Calculated properties

Ta$_5$Ga$_6$ [Cmmm] by PET-MAD-S 1.6 (machine-learned potential) -> volume 16.1 Å³ per atom
C$_4$H$_6$AuF$_6$N$_2$P [Pa$\bar{3}$], +1% [110] uniaxial strain by r2SCAN+D3(BJ) -> volume 11.3 Å³ per atom; vs expt.: unstrained C4H6AuF6N2P (Pa-3): volume 11.80 Å³/atom (90 K, diffraction)